| formula | symmetry | system | functional | result | measured |
|---|---|---|---|---|---|
| Ti2Rh6B | Fm-3m | - | r2SCAN | root-mean-square Fermi speed ⟨v_F²⟩^(1/2) 4.41 10⁵ m/s | - |
| monoclinic AuCrS4 | P2/m, #10 | - | HSE06 | computed direct gap Eg^dir 1.35 eV | - |
| chalcopyrite AgAlSe2 | I-42d | - | r2SCAN+rVV10 | computed E_gap 1.77 eV | band gap 2.5 eV |
| trigonal CdF6LiSc | P-31c, #163 | - | r2SCAN | formation enthalpy -3.40 eV/atom | - |
| AgGe2P3 | Imm2 | - | HSE06+D3 | formation enthalpy 0.01 eV/atom | - |
| hexagonal NaSbSr | P-62m, #189 | - | r2SCAN | total magnetic moment per atom 0.00 Bohr magnetons per atom | - |
| orthorhombic GaNOZn | Pmn2_1, #31 | - | HSE06 | computed E_gap 2.63 eV | - |
| trigonal scandium monohydride (ScH) | P-3m1, #164 | - | phonons alone in r2SCAN, at 300 K | electronic mean free path ℓ at room temperature calculated with r²SCAN 6.8 nm | - |
| Ruddlesden-Popper dibarium stannate | - | - | HSE06 | computed direct gap Eg^dir 4.81 eV; computed band gap including spin-orbit coupling 4.45 eV; mass density 6.64 g/cc; signed distance to the hull of all other phases (positive above) -31 meV per atom | Ba2SnO4 (I4/mmm): density 6.4 g/cm³ (nanostructure, experimental, nanocrystalline powder, hydrostatic in toluene) |
| Li3ZnSbO5 | Cm | - | r2SCAN | volume per atom 9.6 Å³ per atom | - |
| monoclinic B2Na3O6Sc | P2_1/c, #14 | - | r2SCAN | signed distance to the hull of all other phases (positive above) -14 meV per atom | - |
| orthorhombic CaNbRbS4 | Pnma, #62 | - | a learned potential, on a structure that the potential relaxed and DFT didn't | MLIP-relaxed volume (no DFT relaxation) 28.42 Å³ per atom; ΔEf with both energy and relaxation from an ML potential instead of DFT -1.478 eV/atom; ΔE_MLIP vs. competing phases (MLIP-relaxed, not DFT-relaxed) 125 meV per atom | - |
| trigonal rubidium(I) oxide (Rb2O) | P-3m1, #164 | - | r2SCAN | electron density-of-states effective mass 0.38 mₑ; m*e along the lightest axis 0.38 mₑ; heaviest principal electron mass 0.41 mₑ; energy separation to the next conduction band at the CBM 3.76 eV; hole density-of-states effective mass 17.33 mₑ; smallest principal effective mass of holes 4.92 mₑ | - |
| tetragonal KNbO5Si | P4_1, #76 | - | HSE06 | computed direct gap Eg^dir 4.88 eV | - |
| orthorhombic ClF6O2P | Cmm2, #35 | - | BSE on r2SCAN | O K-edge XLD 10.513 Mb; BSE core-exciton binding energy of the first O K-edge peak 5.8 eV | - |
| hexagonal Os2Tc | P6_3/mmc, #194 | - | r2SCAN | computed E_gap 0.00 eV | - |
| orthorhombic AuTbTe2 | P2_12_12_1, #19 | temperature: 300 | Boltzmann equation in PET-OMat, on a structure that the potential relaxed and DFT didn't | average phonon thermal conductivity at room temperature from Boltzmann transport with an ML potential 0.68 W/mK; κph at room temperature along the most thermally conductive direction, from the BTE using a machine learning potential (MLP) 0.76 W/mK; smallest principal value of the MLIP-based BTE lattice thermal conductivity tensor at room temperature 0.61 W/mK; lattice thermal conductivity anisotropy ratio κ_max/κ_min at room temperature (BTE, machine-learned potential) 1.26; average isotopically pure lattice thermal conductivity at room temperature (BTE, machine-learning potential) 0.68 W/mK; phonon ⟨Γ/ω⟩ at room temperature (MLIP, BTE) 3.2 % | - |
| LiCdGa | Pnma | - | PBEsol | total magnetic moment per atom 0.00 Bohr magnetons per atom | - |
| rhombohedral GeI2La2 | R-3m, #166 | - | Boltzmann equation in r2SCAN+D4 | average κL at room temperature (BTE, r2SCAN) 3.30 W/mK | - |
| orthorhombic AlBeRe3Si4 | Imm2, #44 | - | r2SCAN | formation enthalpy -0.43 eV/atom | - |
| orthorhombic H6K3Pt | Cmmm, #65 | - | r2SCAN | total magnetic moment per atom 0.00 Bohr magnetons per atom | - |
| AuBe12 | I4/mmm | - | PBE | total magnetic moment per atom 0.00 Bohr magnetons per atom | - |
| Cd5Sb2Br4 | I-4 | - | r2SCAN+rVV10 | total magnetic moment per atom 0.00 Bohr magnetons per atom | - |
| pre-perovskite PbTiO3 | I4/m | - | HSE06 | computed direct gap Eg^dir 3.61 eV; mass density 6.80 g/cc; signed distance to the hull of all other phases (positive above) -18 meV per atom | PbTiO3 (perovskite, P4mm): density 8.014 g/cm³ (from unit-cell volume) |
| monoclinic NbO6VZn | Cm, #8 | - | HSE06 | computed E_gap 3.82 eV | - |
| tetragonal LaSbSr3Te3 | P4/mmm, #123 | - | r2SCAN+rVV10 with independent particles and HSE06's gap, at long wavelengths | independent-particle birefringence Δn in the long-wavelength limit 0.380; static refractive index in the independent-particle approximation 2.92 | - |
| monoclinic sodium sulfhydrate (NaHS) | P2_1/m, #11 | - | rev-vdW-DF2 | total magnetic moment per atom 0.00 Bohr magnetons per atom | - |
| tetragonal LaPPd2Si | I4mm, #107 | - | PBEsol | ω_log 15.4 meV; intrinsic London penetration depth 51 nm; ξ_clean 4835 nm; twice the first moment of the Eliashberg function α²F(ω) 153 meV² | - |
| TiAu2Cd | Fm-3m | - | PBEsol | shear modulus of elasticity 30 GPa; modulus of elasticity 85 GPa | - |
| cubic CuMgPd2 | Fm-3m, #225 | - | r2SCAN | r2SCAN electron-phonon resistivity at room temperature in the lowest-resistivity direction 3.31 micro-ohm cm; resistivity anisotropy ρ_max/ρ_min (r2SCAN) 1; electrical resistivity due to phonon scattering at 77 K, calculated with Ziman's formula and the r2SCAN functional 0.57 micro-ohm cm; r2SCAN phonon-limited TCR at room temperature 0.358 % per K; Drude relaxation time at room temperature (r2SCAN) 44.6 fs; intraband plasma energy at the r2SCAN level 5.76 eV | - |
| rhombohedral Cl6NbTl | R-3, #148 | - | r2SCAN+rVV10 | computed E_gap 2.37 eV | - |
| Zr2ReTc3 | Cmcm | - | r2SCAN | superconducting gap variation over the Fermi surface (r2SCAN) 25 %; coherence length ξ of the defect-free superconductor calculated with the r2SCAN functional 20 nm; r2SCAN London penetration depth λL in the clean limit 72 nm; λep⟨(ħω)²⟩ with the r²SCAN functional 299 meV²; logarithmic average phonon frequency ω_log in r2SCAN 15.0 meV | - |